rhombohedral potassium metaniobate by HSE06@PBE => calculated widest band gap in the vicinity of the Fermi level 4.267 eV, calculated gap between the highest occupied and lowest unoccupied levels 4.267 eV
monoclinic Mn2Nb2O7 (No. 12) by PBEsol (remark: not the ground state) => longitudinal wave velocity of the polycrystalline aggregate 5.321 km s⁻¹, transverse acoustic velocity v_T in polycrystalline form 1.890 km s⁻¹, elastic-constant Debye temperature T_D 266.5 K
Ta2CS (R-3m) by PBEsol => electronic DOS in a window of about ±0.2 eV centered on the Fermi energy 0.328 states/eV per atom, Fermi velocity averaged over the Fermi surface 5.646 10⁵ m/s
CoRhAl4 (R-3m), (11-20) surface, 6.1 Å film by PBE => electronic DOS in a window of about ±0.2 eV centered on the Fermi energy 0.596 states/eV per atom
trigonal Se (P3221), I substituting for Se, 1 in 27 by r2SCAN+rVV10 (remark: doubtful: it includes the strain energy of another functional's geometry) => substitution energy E_sub 0.75 eV
Cu2GaAlO4 (C2/m), neutral Al vacancy, under +2.4% of biaxial strain in the (10-10) plane, 32-atom cell, from the pure elements by r2SCAN (remark: doubtful: it includes the strain energy of another functional's geometry) => formation energy 10.06 eV
rhombohedral InGaN2 (11-20) surface (No. 166), 4.7 Å film by PBEsol => specific surface energy 1.82 J m⁻²
trigonal GeSSe (No. 164), neutral Se vacancy defect, 54-atom cell, from the pure elements by r2SCAN+D3(BJ) => formation energy 0.60 eV
ferroelectric lithium metaniobate (No. 161) by PET-MAD-S 1.6+D3(BJ) (machine-learned potential) => cell volume per atom 10.4 Å^3/atom; vs experimental value: volume = 10.62 Å³/atom (diffraction)
norsethite BaMgC2O6 (11-20) surface (No. 166), 10.2 Å film by PET-MAD-S 1.6+D3(BJ) (machine-learned potential) => specific surface energy 1.05 J m⁻²
orthorhombic Ba2Sr2MoRuO8 (No. 38), neutral Ba vacancy defect (site 1 of 2), 28-atom cell by r2SCAN => net magnetic moment of the simulation cell (spin only) 2 μB, largest on-site spin moment 0.684 μB
tetragonal Ti2Mo2CN (100) surface (No. 119), 4.2 Å film by RPBE => WF 3.35 eV
O3-type sodium chromium oxide, F on the O site, 1 in 14 by PBE (remark: not the ground state) => calculated widest band gap in the vicinity of the Fermi level 1.006 eV, calculated gap between the highest occupied and lowest unoccupied levels 0.368 eV
trigonal Pt2Al3 (No. 164), neutral O interstitial, 30-atom cell, Pt-rich by TPSS (remark: doubtful: it includes the strain energy of another functional's geometry) => formation energy -1.15 eV
TaW (P2/m), Nb substituting for Ta (next to 2 Ta and 6 W), 1 in 16 by PET-OMat-S (machine-learned potential) => substitution energy E_sub 0.09 eV
Cs2KRbS6 (Cm) by HSE06@PBE => calculated energy gap 2.47 eV
orthorhombic ZrPtSi2 (No. 31) by MACE-MPA-0 (machine-learned potential) => cell volume per atom 15.7 Å^3/atom
trigonal vanadium(IV) selenide (No. 164), 2D slab, 1 layer by PBE+D3(BJ) => magnetic moment per atom 0.20 μB/atom
orthorhombic HfMo2TiO8 (No. 47) by PET-OMat-S (machine-learned potential) => cell volume per atom 11.9 Å^3/atom
monoclinic magnesium metagermanate (No. 12), neutral O vacancy defect (site 3 of 3), 30-atom cell, from the pure elements by PBE+D3(BJ) (remark: doubtful: it includes the strain energy of another functional's geometry) => formation energy 3.40 eV
rhombohedral Al2PAs (11-20) surface (No. 160), 6.0 Å film by PBE => ionization energy 5.44 eV
tetragonal sodium acid fluoride (No. 140), neutral H interstitial, 32-atom cell by RPBE => calculated widest band gap in the vicinity of the Fermi level 7.172 eV, calculated gap between the highest occupied and lowest unoccupied levels 0.000 eV
trigonal MgMn2Te3 (No. 164) by PBE => a 4.171 Å, c lattice constant 19.90 Å
trigonal YScAlN3 (No. 156) by PBE => lowest zone-center optical phonon frequency (negative if imaginary) 139.4 cm^-1, average high-frequency dielectric constant 9.350